Calculated properties

We ran r2SCAN on intermetallic TiAg₂Al₅ (space group I4/mmm) and found that its mass per unit volume is 5.17 g/cm3, its E_compound − E_competing phases is 32 meV per atom, its cohesive energy Ec is 3.76 eV per atom and its total density of states (TDOS) at EF is 0.21 per eV per atom.
We ran r2SCAN on MnZrN (manganese zirconium nitride) (space group P4/nmm) and found that its mass per unit volume is 6.86 g/cm3, its E_compound − E_competing phases is 79 meV per atom, its cohesive energy Ec is 5.79 eV per atom and its total density of states (TDOS) at EF is 0.49 per eV per atom.
When α-Cu(IO₃)₂ is calculated with r²SCAN+U, the largest atomic magnetic moment is 0.74 Bohr magnetons, the net magnetization is 0.00 T and the magnetic energy difference ΔE = E_other − EFM (lowest-energy other order) is -1 meV per magnetic atom.
When As2O5 (space group P212121) is calculated with HSE06, the calculated direct gap Eg^dir is 3.76 eV and the calculated band gap in the presence of spin-orbit coupling is 3.76 eV.
When MoSi2N4 (space group R3m) is calculated with r²SCAN+rVV10, the mass per unit volume is 4.81 g/cm3, the E_compound − E_competing phases is 28 meV per atom and the cohesive energy Ec is 6.10 eV per atom.
When LiMgAl₄V₆O₁₆ (space group R3̄m) is calculated with r2SCAN, the incompressibility is 203 GPa.
When K3SbS4 (space group Cmc21) is calculated with HSE06, the calculated band gap is 3.40 eV.
When CoO(OH) (space group Pnma) is calculated with r²SCAN+U, the formation enthalpy is -1.17 eV per atom.
When TaNbCu2Al2 (space group Amm2) is calculated with r2SCAN, the incompressibility is 177 GPa.
In experiments on LaCuO3 (P4/mmm), the volume is 11.59 Å³/atom (diffraction). When cubic LaCuO₃ is calculated with HSE06, the cell volume per atom is 11.3 A^3/atom.
When Ni₃Ta₇O₂₀ (nickel tantalum oxide) (space group C2/m) is calculated with r2SCAN, the mass per unit volume is 8.59 g/cm3, the E_compound − E_competing phases is 57 meV per atom and the cohesive energy Ec is 6.90 eV per atom.
When Sr6Gd12Al12O41 (space group Cm) is calculated with r2SCAN (remark: the magnetic order is undecided), the net magnetic moment μ is 0.00 μB/atom.
When a (120) slab of In₁₄WN₁₆ (indium tungsten nitride) (space group Pmn2₁) is calculated with r2SCAN, the surface formation energy is 1.31 J/m^2.
We ran r²SCAN+U+rVV10 on a (110) slab of CuAl₂O₄ (copper aluminum oxide) (space group I4₁/amd) and found that its surface formation energy is 1.67 J/m^2.
When a neutral vacancy on the Cu sublattice in CuInSi₂As₄ (space group I4̄) (Cu-rich) is calculated with r²SCAN+rVV10, the formation energy is 0.66 eV.
Experimentally, Y2SiO5 (C2/c) has a formation enthalpy of -2868 kJ/mol (high-temperature drop solution calorimetry). We ran r2SCAN on X2-Y2SiO5 (space group C2/c) and found that its formation enthalpy is -3.66 eV per atom.
We ran r2SCAN on a (100) slab of Ba₂Ta₂O₇ (barium tantalum oxide) (space group Immm) and found that its surface formation energy is 0.84 J/m^2.
When a (010) slab of AcRhSi₃ (actinium rhodium silicide) (space group C2/m) is calculated with r2SCAN, the surface formation energy is 1.14 J/m^2.
We ran r2SCAN on a (114) slab of TlAg₂Se₂ (thallium silver selenide) (space group I4/mmm) (slab: large) and found that its adsorption energy of COOH calculated with the r²SCAN functional is -0.15 eV, its adsorption energy of HCOO calculated with the r²SCAN functional is -0.44 eV and its r2SCAN adsorption energy difference (COOH minus HCOO) is 0.29 eV.
We ran r2SCAN on Zr3N2 (space group Fddd) and found that its calculated band gap is 0.00 eV.
We ran r2SCAN on a neutral vacancy on the O sublattice in Na₂ThMoO₆ (sodium thorium molybdenum oxide) (space group Pna2₁) (O-rich) and found that its formation energy is 4.90 eV.
We ran r2SCAN on KBa4Sr3Ir4Ta4O24 (space group P-43m) (remark: the magnetic order is undecided) and found that its largest atomic magnetic moment is 0.11 Bohr magnetons, its net magnetization is 0.02 T, its spin polarization ratio at the Fermi energy (absolute value) is 53 % and its magnetic energy difference ΔE = E_other − EFM (lowest-energy other order) is 2 meV per magnetic atom.
We ran r²SCAN+U+rVV10 on Cs₂Ni₅Co₂O₆(AsO₄)₂ (space group P1̄) and found that its shear modulus of elasticity is 39 GPa and its Young's modulus is 101 GPa.
We ran r2SCAN on Ta₂Pd₂C (tantalum palladium carbide) (space group P3̄m1) and found that its mass per unit volume is 13.44 g/cm3, its E_compound − E_competing phases is 140 meV per atom, its cohesive energy Ec is 6.80 eV per atom and its total density of states (TDOS) at EF is 0.83 per eV per atom.
When Al₂HfSiSe₄ (space group P3̄m1) is calculated with HSE06, the net magnetic moment μ is 0.00 μB/atom.
As measured, Ca2SnS4 (orthorhombic) has a band gap of 2.32 eV. When Ca₂SnS₄ (calcium tin sulfide) (space group Pnma) is calculated with r²SCAN+rVV10, the calculated band gap is 2.76 eV.
We ran r2SCAN on Li₂MgNi₃O₈ (lithium magnesium nickel oxide) (space group P6₃mc) and found that its mass per unit volume is 4.42 g/cm3, its E_compound − E_competing phases is 54 meV per atom and its cohesive energy Ec is 4.50 eV per atom.
We ran r2SCAN on GeSiTeSe3 (space group P1) and found that its formation enthalpy is -0.32 eV per atom.
When Ba₂UO₅ (barium uranium oxide) (space group Pnma) is calculated with HSE06, the calculated band gap is 3.91 eV.
When a (001) slab of ordered Li₂Hg₀.₅Cd₀.₅SnS₄ (space group P1) is calculated with band alignment in G0W0 (on r²SCAN's bands) (remark: about 0.5 eV less on a face of like energy), the G0W0 ionization potential is 7.78 eV and the G0W0 electron affinity is 4.48 eV.
When Pd₁₅PtGe₅Te₆ (space group Cm) is calculated with r2SCAN, the cell volume per atom is 18.5 A^3/atom.
We ran PBEsol on Zr2NbN3 (space group P-3m1) and found that its formation enthalpy is -1.68 eV per atom.